At the DFT-PBE level, heazlewoodite-type trinickel diselenide shows a crystallographic density D_x of 7.240 g/cm³, an average nearest-neighbor distance ⟨d_NN⟩ of 2.381 Å, a unit cell dimension a of 6.044 Å, a c lattice constant of 7.266 Å and a mean distance d_avg of the 6 nearest atoms from the Se site of 2.389 Å. Experimentally, it has a density of 7.287 g/cm³ (rhombohedral, X-ray density) and a = 6.028, c = 7.249 Å (single crystal, single-crystal X-ray diffraction).
At the MACE-MPA-0 (machine-learned potential) level, KLaZr2O6 (I-42m, #121) (+1.5% biaxial strain in the (100) plane) shows an elastic strain energy of 5.324 meV per atom and an avg. in-plane stress (+ = tension) of 3.878 GPa.
At the MS2 level, yttrium orthoaluminate (R-3c, #167) shows a cell volume per atom of 10 Å³/atom. When YAlO3 (P63/mmc) is measured, the volume is 12.34 Å³/atom (diffraction).
According to hybrid DFT (HSE06), zinc-blende CuCl (F-43m) (+1.5% biaxial strain in the (110) plane) has a theoretical minimum direct band gap of 2.295 eV. Experiment gives unstrained CuCl (sphalerite, F-43m) a band gap of 3.4 eV (4.2 K, direct).
At the PBE+D3(BJ) level, MoTaS2Se2 (P3m1, #156) (on the lattice of MoReS2Se2) shows a DOS near E_F (about ±0.2 eV) of 0.455 states/eV per atom.
According to PET-OMat-S (machine-learned potential), Al2CH2 (I-4m2, #119) has a cell volume per atom of 13 Å³/atom.
At the DFT (LDA) level, Lu2GaYO6 (P-6m2, #187) shows a cell volume per atom of 13 Å³/atom.
According to PET-OMAD-S (machine-learned potential), BaSiN2 (Cmce) (+1% uniaxial strain along [010]) has a cell volume per atom of 15 Å³/atom. When unstrained BaSiN2 (Cmce) is measured, the volume is 15.09 Å³/atom (150 K, diffraction).
At the PET-OMAD-S (machine-learned potential) level, Zn2SSe (P3m1, #156) (-2.4% biaxial strain in the (0001) plane) shows a cell volume per atom of 20 Å³/atom.
According to HSE06@PBE, SrSnS3 (R3m, #160) (at 4.5 GPa) has a theoretical minimum direct band gap of 1.280 eV.
At the DFT-PBE level, PbSiCS (R3m, #160) (at 2 GPa) shows an electron effective mass m* of 0.26 m0.
At the DFT-PBE level, gallium nitride (+3% biaxial strain in the (0001) plane) shows a reciprocal of the direction-averaged inverse hole effective mass of 0.321 m0, an elastic strain energy of 24.27 meV per atom and an avg. in-plane stress (+ = tension) of 10.55 GPa. In experiments on unstrained GaN (P63mc), the hole mass is 0.6 m_e (300 K).
At the DFT-PBEsol level, PbCd3Te4 (R3m, #160) shows a formation energy of -0.3 eV atom⁻¹.
According to MACE-MPA-0 (machine-learned potential), HfZr3Se8 (Pmmm, #47) (remark: doubtful: it relaxed to a cell whose proportions differ from the given one's by over 8%) has a formation energy of -1.0 eV atom⁻¹.
At the rev-vdW-DF2 level, AgAu3C8 (Amm2, #38) shows a crystallographic density D_x of 8.582 g/cm³, an average nearest-neighbor distance ⟨d_NN⟩ of 1.937 Å, a unit cell dimension a of 8.039 Å, a lattice parameter b of 3.338 Å, a c lattice constant of 11.46 Å and an avg. 1NN shell distance (C site) of 2.034 Å.
At the LDA (VWN) level, Ti2HfCN2 (Imm2, #44) (+1% uniaxial strain along [100], other dimensions held) shows a DOS near E_F (about ±0.2 eV) of 0.367 states/eV per atom.